Computed values

Calculations on ReMoO₆ [P4/mmm] (at 2.5 GPa) with SCAN yield a computed band gap of 0.0 eV.
Calculations on rutile HfO2 [P42/mnm] (started as rutile) with PW91 yield a computed band gap of 4.0 eV. When HfO2 (P21/c) is measured, the band gap is 5.9 eV.
Calculations on Zn5S3SeTe [Imm2] (-1.5% biaxial strain in the (001) plane, other dimensions held) with HSE yield a computed band gap of 2.2 eV.
Calculations on Hf₄SnGeSi₂O₁₆ [P4̄m2] (ε_biax = +1.5% in the (001) plane, all other strains zero) with GGA-PBE yield a computed band gap of 3.3 eV.
Calculations on HgCd₂S₂Se [P3m1] with PBEsol0 yield a computed band gap of 1.5 eV.
Calculations on Al3As2Sb [I-4m2] (-2% biaxial strain in the (001) plane) with GGA-PBE yield a computed band gap of 1.1 eV.
With DFT-LDA, we obtain for HfTaC₂ [Cm] a computed band gap of 0.0 eV.
With SCAN, we obtain for Ti₄Sn₂CN [P3̄m1] a computed band gap of 0.0 eV.
With DFT-LDA, we obtain for 3R-moly disulfide (+2.4% [112̄0] uniaxial strain, lateral dimensions fixed) a computed band gap of 0.7 eV.
Calculations on double perovskite Cs₂CuInBr₆ with HSE06+D3(BJ) yield a computed band gap of 0.4 eV.
Calculations on B1 zinc monoxide with GGA-PBEsol yield a computed band gap of 0.9 eV. As measured, ZnO (P63mc) has a band gap of 3.37 eV (300 K).
Calculations on CuSbPCl [P3m1] with GW (G₀W₀@PBE) (remark: doubtful: the step to a band edge, which was taken from another method's bands, may not hold here) yield a computed band gap of 0.7 eV.
With GGA-PBEsol, we obtain for SnSi₆Ge₇ [C2] (+0.5% (100) biaxial strain) a computed band gap of 0.4 eV.
Calculations on Y₂ScNbO₇ [Cm] with HSE yield a computed band gap of 5.7 eV.
With HSE06@PBE, we obtain for calcium nitride chloride (Ca₂NCl) [R3̄m] a computed band gap of 3.7 eV.
With DFT-LDA, we obtain for Cd₃TeS₂ [Cmc2₁] (uniaxial strain ε = +3.6% along [100]) a computed band gap of 0.7 eV.
With HSE06@PBE, we obtain for MgCd₂S₃ [P6₃mc] a computed band gap of 2.5 eV.
With GGA-PBE, we obtain for ordered PtSi₀.₂₅Ge₀.₇₅ [Pm] (-3.6% (001) biaxial strain) a computed band gap of 0.0 eV.
With HSE06@PBE, we obtain for CaGa₂P₂ [P6₃/mmc] (+2.4% (0001) biaxial strain) (remark: doubtful: the step to a band edge, which was taken from another method's bands, may not hold here) a computed band gap of 0.6 eV.
With r2SCAN+D3(BJ), we obtain for demicheleite-(Cl) (bismuth thiochloride) [Pnma] (at 3 GPa) a computed band gap of 2.0 eV. Experimentally, BiSCl (Pnma) at ambient pressure has a band gap of 1.89 eV (experimental value quoted from Springer Materials).
Calculations on Tl2LiBiCl6 [P4/mmm] with HSE06@PBE yield a computed band gap of 2.2 eV.
With HSE06@PBE, we obtain for Cd₂ZnF₆ [Immm] (at 6 GPa) a computed band gap of 5.3 eV.
Calculations on GeSiN₂O [Cm] with HSE06@PBE yield a computed band gap of 4.9 eV.
With GGA-PBEsol, we obtain for BaNi₂GeAs [C2/m] (C2/m ordered phase, 56% dissimilar pairs) a computed band gap of 0.0 eV.